Simulation summary

We ran PBEsol on tetragonal Np<sub>2</sub>Te<sub>5</sub> in P4<sub>2</sub>/nmc, tetragonal and found that its volume is 27.6 Å³ per atom. When tetragonal YCoGa<sub>5</sub> in P4/mmm, tetragonal (+2.25% biaxial (001) strain at constant perpendicular cell length) is calculated with vdW-DF-cx, the computed band gap is 0.00 eV. Experimentally, unstrained YCoGa5 (P4/mmm) has a band gap of 0 eV (a metal, no gap). We ran MACE-MPA-0 (machine-learned potential) on orthorhombic CuAgSb<sub>2</sub>S<sub>4</sub> in Pmn2<sub>1</sub>, orthorhombic and found that its formation energy is -0.21 eV per atom. When LaBiO2 in R-3m is calculated with vdW-DF-C09, the volume is 21.0 Å³ per atom. When monoclinic GaAl<sub>4</sub>BP<sub>6</sub> in Cm, monoclinic (uniaxial strain ε = +1% along [010]) is calculated with GW (G₀W₀@PBEsol), the computed smallest direct gap is 1.826 eV. We ran HSE06+D3 on monoclinic C<sub>5</sub>FeO<sub>5</sub> in C2/c, monoclinic (at a pressure of 1 GPa) and found that its computed band gap is 4.81 eV. We ran r²SCAN+D3(BJ) on triclinic In<sub>2</sub>Si<sub>4</sub>O<sub>11</sub> in P-1, triclinic (remark: doubtful) and found that its hole mass (harmonic mean over directions) is 6.614 m_e. We ran r2SCAN on tetragonal CaTiPb<sub>2</sub>O<sub>6</sub> in P4mm, tetragonal (under biaxial strain of +1.5% in the (001) plane) (remark: doubtful) and found that its hole mass (harmonic mean over directions) is 0.821 m_e. When tetragonal BeCd<sub>4</sub>Se<sub>5</sub> in I-4, tetragonal is calculated with PBEsol, the mean electron effective mass is 0.09 electron masses. When SmFe2C2 in I4/mmm (+3% biaxial strain in the (100) plane) is calculated with r2SCAN (remark: doubtful), the net magnetic moment is 0.94 μB per atom. We ran r2SCAN on monoclinic Bi<sub>2</sub>Ge<sub>2</sub>Se<sub>7</sub> in C2/m, monoclinic (remark: doubtful: the gap is so narrow that the bands may be crossed or inverted) and found that its computed band gap is 0.08 eV. We ran PBEsol on rhombohedral Mg<sub>4</sub>ZnS<sub>5</sub> in R3m, rhombohedral and found that its computed band gap is 2.62 eV. When RhSn in P213 (at 1.5 GPa) is calculated with PBEsol+DMFT, the largest lasting moment of a d shell in the paramagnet is 0.036 μB, the largest instantaneous moment of a d shell is 1.141 μB and the mass enhancement of the quasiparticles is 1.096. We ran EAM (force field) on Pd2PtFe5 in Cmmm and found that its volume is 12.7 Å³ per atom. We ran SOGGA11 on tetragonal MgScAl<sub>6</sub> in P4/mmm, tetragonal and found that its computed band gap is 0.00 eV. When orthorhombic Ca<sub>5</sub>Ga<sub>2</sub>P<sub>4</sub> in Cmce, orthorhombic is calculated with PET-OMat-S (machine-learned potential), the formation energy is -0.86 eV per atom.